Simulation summary

ScLuAl2O6 (I-42m, tetragonal)
functional: MACE-MPA-0 (machine-learned potential)
volume: 9.7 Å³/atom

Cs2NaLuCl6 double perovskite (Fm-3m, cubic)
functional: CHGNet 0.3.0+D3(BJ) (machine-learned potential)
volume: 29.9 Å³/atom

Sr2ZrTiO6 (Fm-3m), +1% uniaxial strain along [111]
functional: GGA-PBEsol
volume: 12.9 Å³/atom

Pt3Pb2TeS (R3m, rhombohedral)
functional: PET-MAD-S 1.6 (machine-learned potential)
volume: 23.9 Å³/atom

m-Ni4B3, -1% biaxial strain parallel to (001)
functional: GGA-PBE
volume: 8.5 Å³/atom
experiment: unstrained Ni4B3 (C2/c): volume = 8.52 Å³/atom (diffraction)

SnGe3S4 (Cmmm)
functional: PET-OMAD-S (machine-learned potential)
volume: 20.2 Å³/atom

Ge2SbS2I3 (Cmcm, orthorhombic), at 0.5 gigapascals
functional: rev-vdW-DF2
volume: 27.5 Å³/atom

Ge6SeTe5 (Cm, monoclinic)
functional: GGA-PBEsol
volume: 25.4 Å³/atom

La2Ni2Ga3Al (Amm2, orthorhombic), -1.5% biaxial strain parallel to (010)
functional: MACE-MPA-0 (machine-learned potential)
volume: 19.9 Å³/atom

trigonal tellurium
functional: PBE+D3
volume: 32.9 Å³/atom
experiment: volume = 33.94 Å³/atom (diffraction)

MgGeSi2O7 (C2)
functional: r2SCAN+D3(BJ)
volume: 10.2 Å³/atom

MgSnO2 (P4mm, tetragonal)
functional: r2SCAN+rVV10
volume: 17.3 Å³/atom

KLaTi2O6 (Amm2, orthorhombic), +1% biaxial strain parallel to (001)
functional: r²SCAN
volume: 12.1 Å³/atom

MnZn (Pm-3m), -1% biaxial strain in the (110) plane
functional: WC
volume: 12.5 Å³/atom
experiment: unstrained MnZn (Pm-3m): volume = 14.47 Å³/atom (diffraction)

IrAl2 (P4/mmm, tetragonal)
functional: MACE-MPA-0 (machine-learned potential)
volume: 17.0 Å³/atom

Pb3Ge2Te5 (R-3m), -2% biaxial strain in the (10-10) plane
functional: GGA-PBEsol
volume: 29.5 Å³/atom

Ba3V2Si4O14 (C2)
functional: PBE+U
volume: 13.9 Å³/atom

LuScO3 (Pnma)
functional: GGA-PBE
volume: 12.3 Å³/atom

GaAlP2 (R3m, rhombohedral)
functional: GGA-PBE
volume: 20.9 Å³/atom

NbW3CN3 (Cm, monoclinic), +1.5% biaxial strain parallel to (001)
functional: GGA-PBE
volume: 10.7 Å³/atom

beta-Sn3N4 (P63/m)
functional: GGA-PBEsol
volume: 16.6 Å³/atom

hcp Ag (P63/mmc), -1.5% biaxial strain in the (11-20) plane
functional: GGA-PBEsol
volume: 16.5 Å³/atom
experiment: unstrained Ag (P63/mmc): volume = 17.81 Å³/atom (diffraction)

BaLi2SnSe4 (I-42m)
functional: PET-OMat-S (machine-learned potential)
volume: 27.9 Å³/atom

HfNi2Si2 (I4/mmm), -1% biaxial strain in the (001) plane
functional: r²SCAN
volume: 13.2 Å³/atom